dihafnium sulfide (P63/mmc) by PBE => calculated band gap 0.00 eV
HfSn3O8 (Cmmm), neutral Hf-on-Sn antisite (site 2 of 2), 24-atom cell, from the pure elements by LAK (remark: doubtful: it includes the strain energy of another functional's geometry) => defect formation energy -5.95 eV
Ga3As2Sb(010) (Imm2), thickness t = 18.6 Å by MACE-MPA-0 (machine-learned potential) => surface energy 0.56 J/m2
CrCTe(100) (Pmn21), thickness t = 8.5 Å by PBE => mean distance to the nearest neighbour 2.014 Å, distance between the film's outermost nuclei 8.960 Å, shortest distance between two atoms 1.901 Å
ScNaK2F6 (P4/mmm) by PBE => volume 16.1 Å³/atom; vs lab value: ScNaK2F6 (Fm-3m): volume 15.20 Å³/atom (diffraction)
ordered Sn0.5Ge0.5O2(100) (Cmmm), thickness t = 12.9 Å by PBE+D3 => electron affinity 7.13 eV
ordered CdS0.25Se0.75(010) (Cm), thickness t = 8.7 Å by PBE => ionization energy 5.88 eV
Al4PAs2Sb (R3m) by HSEsol => calculated smallest direct gap 1.270 eV
AgCo2Ir (Pmmm) by PBEsol => lowest optical phonon at the zone centre (negative if imaginary) 95.93 cm⁻¹
SnGaTe2 (P4/mmm), neutral Va(Sn), cell size N_atoms = 32 by revTPSS => density of states within about 0.4 eV of the Fermi level 0.494 states/eV per atom
baddeleyite-type hafnium oxide by HSE06@PBE => calculated band gap 5.83 eV; vs lab value: band gap 5.8 eV (monoclinic)
In4GaAs2Sb3 (Cm), (010) surface, 8.9 Å film by r2SCAN => electron affinity 3.75 eV
AuGe2 (Fm-3m) by PBE => density of states within about 0.2 eV of the Fermi level 0.520 states/eV per atom, mean Fermi velocity 8.623 10⁵ m/s
Al2NP (P3m1), (11-20) surface, 5.2 Å film by PBE => mean distance to the nearest neighbour 1.975 Å, distance between the film's outermost nuclei 4.352 Å, shortest distance between two atoms 1.815 Å
face-centered cubic gold, neutral O(i), vs. pure elements, 27 atoms/cell by PBEsol (remark: doubtful) => defect formation energy 2.07 eV
argutite (germanium dioxide), (100) face, thickness t = 6.6 Å by PBE => ionization energy 8.45 eV
ordered W0.5Mo0.5O3 (Pmc21), two-dimensional structure, 1 ML by rVV10 (remark: doubtful) => ionization energy 8.24 eV
NbVS4 (P-6m2) by LDA => density of states within about 0.4 eV of the Fermi level 0.648 states/eV per atom, spin polarisation near the Fermi level -8.86 %, largest spin moment on one atom 0.640 μB
B2 TiRu (Pm-3m), (110) surface, 6.5 Å film by PBEsol => mean distance to the nearest neighbour 2.594 Å, distance between the film's outermost nuclei 4.303 Å, shortest distance between two atoms 2.551 Å
VHfTe4 (P2/m), two-dimensional structure, 2-layer stack by LDA (VWN) => net moment 0.20 μB/atom
CuSr2AsO6 (Fm-3m), neutral O(i), vs. pure elements, 40 atoms/cell by PBEsol => defect formation energy 2.80 eV
LiH (Fm-3m), (110) surface, 9.8 Å film by PBEsol => surface energy 0.81 J/m2
RbBr (Pm-3m), (110) surface, 5.6 Å film by LDA => ionization energy 5.49 eV
RbCs2 (Fmmm), neutral Va(Rb), cell size N_atoms = 27 by PBEsol => mean outward shift of the defect site's first shell of neighbours -0.029 Å, largest shift of a host atom 0.155 Å